DFT results

Compound, Symmetry, System, Method, Remark, Result, experiment
In2Ca2S5, P-3m1, -1.6% biaxial strain in the (0001) plane, PET-MAD-S 1.6+D3(BJ) (machine-learned potential), -, "energy relative to the unstrained cell 4.081 meV/atom; mean in-plane stress, positive in tension -1.674 GPa", -
Al2GaAs3, C222, -, PET-OMAD-S (machine-learned potential), -, volume 23 Å³ per atom, -
Mg2ZnCdSe4, Cm, -, WC, -, volume 26 Å³ per atom, -
CoAg3C6P6, P-31m, -, PBEsol, without LO-TO splitting, highest zone-center phonon 1302 cm⁻¹, -
CuIn4AlTe8, P-42m, -, HSE06, -, density 5.417 g/cm³; mean distance to the nearest neighbour 2.671 Å; lattice constant a 6.258 Å; lattice constant c 12.29 Å; mean distance from the Te site to its 3 nearest neighbours 2.755 Å, -
BaS2, Immm, "+3.6% biaxial strain in the (010) plane, other dimensions held", HSE06, -, "calculated smallest direct gap 2.518 eV; energy relative to the unstrained cell 17.20 meV/atom; mean in-plane stress, positive in tension 2.350 GPa", -
TiNb2TaC4, Pmm2, -, optB88-vdW, -, volume 11 Å³ per atom, -
KCsSb2O4, C2, -, SevenNet-0 (machine-learned potential), -, formation energy -1.6 eV per atom, -
YAs2P, Pm, -, r2SCAN, -, density 5.286 g/cm³; mean distance to the nearest neighbour 2.497 Å; lattice constant a 4.001 Å; lattice constant b 3.918 Å; lattice constant c 5.724 Å; β of the conventional cell 109.2 °, -
Nb6CN5, Amm2, -, HSE06, -, volume 11 Å³ per atom, -
Na2ZnSnSeS3, Cm, -, AM05+U, doubtful: it includes the strain energy of another functional's geometry, energy of mixing from Na2ZnSnS4 and Na2ZnSnSe4 in the I-42m structure 2.526 meV/atom, -
Ta2WB6, R-3m, -, r2SCAN+rVV10, -, formation energy -0.5 eV per atom, -
La2S2HF, P-6m2, -, PBEsol, -, volume 18 Å³ per atom, -
CrZrN, P4/nmm, -, HISS, without LO-TO splitting, highest zone-center phonon 567 cm⁻¹, -
paraguanajuatite (Bi2Se3), -, -, HSE06+D3(BJ), -, volume 27 Å³ per atom, volume = 28.38 Å³/atom (diffraction)
CaKBr3, Cmcm, -, r2SCAN, -, lowest optical phonon at the zone centre (negative if imaginary) 40.95 cm⁻¹, -